Computed values

crystal & space group & case & measured & method & result \\
\hline
CaMnAsBi & I-4m2 & under +3% of biaxial strain in the (001) plane (on the ordered crystal's own axes) & - & GGA-PBE & a 4.465 angstrom; cell length c 20.29 angstrom \\
AlGa$_2$N$_3$ & Cmc2$_1$, #36 & - & - & GGA-PBEsol & a 9.471 angstrom; b-axis lattice constant 5.465 angstrom; cell length c 5.127 angstrom \\
Al$_3$BN$_4$ & P$\bar{4}$2m, #111 & (001) biaxial strain, ε$_∥$ = +2.4% & - & GGA-PBEsol & a 4.296 angstrom; cell length c 4.095 angstrom \\
MgZn3O4 & Amm2 & - & - & GGA-PBEsol & a 3.261 angstrom; b-axis lattice constant 7.783 angstrom; cell length c 7.777 angstrom; calculated density 4.786 g/cm³; mean nearest-neighbour (NN) spacing 1.942 angstrom; shortest nearest-neighbor distance 1.937 angstrom \\
ZrTiCSe & R3m & S substituting for Se, 1 in 7 & - & GGA-PBEsol & a 3.347 angstrom; cell length c 18.03 angstrom; average distance from the dopant site to its 6 nearest neighbors 2.671 angstrom; change in average atomic volume -0.895 % \\
KAu5 & P6/mmm & - & a = 5.663, c = 4.483 Å (diffraction) & GGA-PBE & a 5.814 angstrom; cell length c 4.521 angstrom \\
SnGe$_3$Se$_3$Te & Pm, #6 & - & - & rVV10 & a 4.530 angstrom; b-axis lattice constant 4.119 angstrom; cell length c 11.73 angstrom \\
TiTaSiGe & Cm, #8 & - & - & GGA-PBE & a 8.953 angstrom; b-axis lattice constant 3.547 angstrom; cell length c 4.718 angstrom; calculated density 8.519 g/cm³; mean nearest-neighbour (NN) spacing 2.594 angstrom; conventional unit cell angle β 121.0 ° \\
perovskite BaZrS$_3$ & - & - & a = 7.064, b = 9.984, c = 7.022 Å (powder X-ray diffraction, on the paper's own axes) & r²SCAN & a 7.130 angstrom; b-axis lattice constant 10.03 angstrom; cell length c 7.034 angstrom; calculated density 4.289 g/cm³; mean nearest-neighbour (NN) spacing 2.672 angstrom; average distance between Zr and its 6 nearest neighbours 2.552 angstrom \\
Ti3Co3GeSi2 & P31m & Ni substituting for Si, 1 in 6 & - & GGA-PBEsol & a 6.046 angstrom; cell length c 3.639 angstrom; average distance from the dopant site to its 9 nearest neighbors 2.444 angstrom; change in average atomic volume -0.262 % \\
WVO$_4$ & Cmmm, #65 & - & - & GGA-PBE & a 6.647 angstrom; b-axis lattice constant 6.855 angstrom; cell length c 2.866 angstrom; calculated density 7.598 g/cm³; mean nearest-neighbour (NN) spacing 1.969 angstrom; shortest nearest-neighbor distance 1.935 angstrom \\
Co$_2$ZrSi$_2$ & I4/mmm, #139 & Nb on the Zr site, site fraction 1/5 & - & GGA-PBEsol & a 3.683 angstrom; cell length c 9.594 angstrom; average distance from the dopant site to its 16 nearest neighbors 2.931 angstrom; change in average atomic volume -1.069 % \\
HfSnS4 & Imma & Ga substituting for Sn, 1 in 4 & - & GGA-PBEsol & a 7.113 angstrom; b-axis lattice constant 7.192 angstrom; cell length c 10.43 angstrom; average distance from the dopant site to its 6 nearest neighbors 2.495 angstrom; change in average atomic volume -2.442 % \\
Bi$_2$Te$_3$ & - & P on the Te site (6-fold site) in a sheet, site fraction 1/21 & - & GGA-PBE & a 4.399 angstrom; thickness d from the bottommost to the topmost atom 7.630 angstrom; average distance from the dopant site to its 6 nearest neighbors 3.034 angstrom; relative change in area per atom -1.097 % \\
ZrSiO & P4/nmm, #129 & - & - & r²SCAN & a 3.297 angstrom; cell length c 7.305 angstrom \\
YIn$_2$GaO$_6$ & R3, #146 & - & - & GGA-PBE & a 5.498 angstrom; cell length c 14.55 angstrom \\
CdAs$_2$ & I4$_1$22, #98 & - & a = 7.95, c = 4.68 Å (tetragonal) & r²SCAN & a 8.058 angstrom; cell length c 4.714 angstrom \\
PtCuAl$_4$ & I422, #97 & In on the Al site, 6.25% In substitution & - & GGA-PBE & a 6.184 angstrom; cell length c 5.029 angstrom; average distance from the dopant site to its 15 nearest neighbors 3.073 angstrom; change in average atomic volume 1.765 % \\
bcc Cr & - & - & a = 2.88 Å (bulk), density 7.2 g/cm³ (bcc, 293 K) & r²SCAN & a 2.820 angstrom; calculated density 7.701 g/cm³; mean nearest-neighbour (NN) spacing 2.442 angstrom; shortest nearest-neighbor distance 2.442 angstrom \\
Ga$_2$PAs & C2, #5 & Se on the P site (site 3 of 3), site fraction 1/9 & - & GGA-PBE & a 5.660 angstrom; b-axis lattice constant 16.99 angstrom; cell length c 5.662 angstrom; average distance from the dopant site to its 4 nearest neighbors 2.577 angstrom; change in average atomic volume 2.120 % \\
IrCo$_3$ & P$\bar{6}$m2, #187 & - & - & GGA-PBEsol & a 2.581 angstrom; cell length c 8.042 angstrom; calculated density 13.21 g/cm³; mean nearest-neighbour (NN) spacing 2.467 angstrom; average distance between Ir and its 12 nearest neighbours 2.578 angstrom \\
TiGe$_2$O$_6$ & C2, #5 & - & - & GGA-PBEsol & a 9.520 angstrom; b-axis lattice constant 4.969 angstrom; cell length c 5.781 angstrom; calculated density 3.512 g/cm³; mean nearest-neighbour (NN) spacing 1.769 angstrom; conventional unit cell angle β 91.33 ° \\
Nb3AlCN3 & Pmm2 & - & - & r²SCAN & a 3.049 angstrom; b-axis lattice constant 4.359 angstrom; cell length c 6.253 angstrom \\
NaMgAs & P4/nmm & S substituting for As, 1 in 8 & - & GGA-PBE & a 4.426 angstrom; cell length c 7.207 angstrom; average distance from the dopant site to its 9 nearest neighbors 3.071 angstrom; change in average atomic volume 0.530 % \\
rock-salt SrTe & Fm-3m & - & a = 6.66 Å (cF8), density 4.83 g/cm³ (rock-salt) & GGA-PBEsol & a 6.606 angstrom; calculated density 4.959 g/cm³; mean nearest-neighbour (NN) spacing 3.303 angstrom; average distance between Sr and its 6 nearest neighbours 3.303 angstrom \\
cubic RbCdCl$_3$ & Pm$\bar{3}$m, #221 & - & - & GGA-PBE & a 5.269 angstrom; calculated density 3.453 g/cm³; mean nearest-neighbour (NN) spacing 2.853 angstrom; average distance between Rb and its 12 nearest neighbours 3.726 angstrom \\
ScGe2SbSe5 & - & sheet & - & GGA-PBE & a 3.985 angstrom; thickness d from the bottommost to the topmost atom 13.13 angstrom \\
Na$_2$AgIn$_3$S$_6$ & C2/m, #12 & Sb on the S site (site 2 of 2), site fraction 1/18 & - & GGA-PBEsol & a 6.610 angstrom; b-axis lattice constant 11.43 angstrom; cell length c 6.902 angstrom; average distance from the dopant site to its 6 nearest neighbors 2.886 angstrom; change in average atomic volume 2.540 % \\
Li2IrReO6 & R3 & - & - & GGA-PBEsol & a 5.062 angstrom; cell length c 13.31 angstrom \\
lonsdaleite (C) & - & - & a = 2.518, c = 4.178 Å (polycrystal, XRD); C (phase not stated): density 3.52 g/cm³ (single crystal, 298 K, listed as crystal) & GGA-PBEsol & a 2.497 angstrom; cell length c 4.158 angstrom; calculated density 3.554 g/cm³; mean nearest-neighbour (NN) spacing 1.533 angstrom; shortest distance between non-H atoms 1.533 angstrom \\
CuGaSSe & I2$_1$2$_1$2$_1$, #24 & Hg on the Ga site, site fraction 1/8 & - & GGA-PBE & a 5.524 angstrom; b-axis lattice constant 5.551 angstrom; cell length c 11.16 angstrom; average distance from the dopant site to its 4 nearest neighbors 2.601 angstrom; change in average atomic volume 1.516 % \\
TaN & P$\bar{6}$2m, #189 & - & a = 5.191, c = 2.906 Å (ε, hexagonal), density 14.1 g/cm³ (hexagonal, directly measured, not X-ray density) & GGA-PBEsol & a 5.182 angstrom; cell length c 2.899 angstrom; calculated density 14.40 g/cm³; mean nearest-neighbour (NN) spacing 2.078 angstrom; average distance between Ta and its 3 nearest neighbours 2.116 angstrom \\